ScGa3C3 in P-6m2; PBEsol; K$_0$ 121 GPa
ordered NaTa$_{0.5}$Nb$_{0.5}$O$_3$ in P4/mmm; r²SCAN; K$_0$ 206 GPa
Hf-In-Ga compound Hf$_3$In$_2$Ga$_3$ in P-6m2; PET-OMat-S (machine-learned potential); K$_0$ 80 GPa
yttrium indium nitride (YIn$_2$N$_3$) in P-3m1; WC; K$_0$ 173 GPa
ordered CoGe$_{0.25}$Si$_{0.75}$ in Pmc2$_1$; SevenNet-0 (machine-learned potential); K$_0$ 176 GPa
HgS$_3$Se$_3$Zn$_5$ in P3m1; Stillinger-Weber (force field); K$_0$ 76 GPa
zinc-blende gallium nitride in F-43m; PBE; K$_0$ 172 GPa [experiment: GaN (P63mc): bulk modulus 200 GPa]
AlN in Fm-3m; PBE; K$_0$ 254 GPa [experiment: bulk modulus 221 GPa (rocksalt)]
tin silicide (Sn$_2$Si) in P3m1; GFN1-xTB (tight binding); K$_0$ 60 GPa
cubic perovskite potassium bismuthate, under an applied pressure of 2 GPa; PBEsol; K$_0$ 107 GPa
MnCrO3 in R3; PET-OMat-S (machine-learned potential); K$_0$ 174 GPa
Sn2GeSi in P3m1; PET-MAD-S 1.6 (machine-learned potential); K$_0$ 54 GPa
lithium indium tin oxide (LiInSnO$_4$) in Pmc2$_1$; SevenNet-l3i5 (machine-learned potential); K$_0$ 100 GPa
ordered Si$_{0.1}$Ge$_{0.9}$ in Imm2; GFN1-xTB (tight binding); K$_0$ 69 GPa
Y2GeMoS8 in I-4m2; PET-OMat-S (machine-learned potential); K$_0$ 49 GPa
AlAs in Pa-3; MACE-MPA-0 (machine-learned potential); K$_0$ 62 GPa [experiment: AlAs (F-43m): bulk modulus 74 GPa (X-ray diffraction in a diamond anvil cell)]
B2 AuY in Pm-3m; PBEsol; K$_0$ 96 GPa
Mg5Sn2O7 in C2/m; SevenNet-0 (machine-learned potential); K$_0$ 64 GPa
As$_2$In$_4$NP in P-42m; PET-OMat-S (machine-learned potential); K$_0$ 61 GPa
CuGaI4 in P2/m; PBE+D3(BJ); K$_0$ 22 GPa
Ru-Fe-Ta compound Ru$_2$FeTa in Fm-3m; PET-OMat-S (machine-learned potential); K$_0$ 226 GPa
alpha-iron, under an applied pressure of 2 GPa; MACE-MPA-0 (machine-learned potential); K$_0$ 205 GPa [experiment: Fe (Im-3m) at ambient pressure: bulk modulus 169.8 GPa (293 K, soft)]
zinc-blende aluminum phosphide, in the GaP lattice; PW91; K$_0$ 77 GPa [experiment: unstrained AlP (F-43m): bulk modulus 95 GPa]
K5RbI6 in C2/m; PBEsol; K$_0$ 12 GPa
calcium titanium manganese silicide (CaTiMn$_4$Si$_4$) in C2/m; PET-OMat-S (machine-learned potential); K$_0$ 129 GPa
YSc3B4O12 in R32; MACE-MPA-0+D3(BJ) (machine-learned potential); K$_0$ 147 GPa
ordered Ga$_{0.8}$Al$_{0.2}$As in I-4m2; PET-MAD-S 1.6 (machine-learned potential); K$_0$ 64 GPa
barium iron tantalate in P4/mmm; CHGNet 0.3.0 (machine-learned potential) (remark: not the ground state); K$_0$ 126 GPa
Mg6SeSTe4 in C222; PET-MAD-S 1.6+D3(BJ) (machine-learned potential); K$_0$ 41 GPa
ferroelectric LiNbO3 in R3c; PBEsol; K$_0$ 116 GPa [experiment: bulk modulus 112 GPa]
SnPbCsBr5 in Fmmm; LDA; K$_0$ 22 GPa
Au-Ni compound AuNi$_3$ in R-3m; PET-OMat-S (machine-learned potential); K$_0$ 179 GPa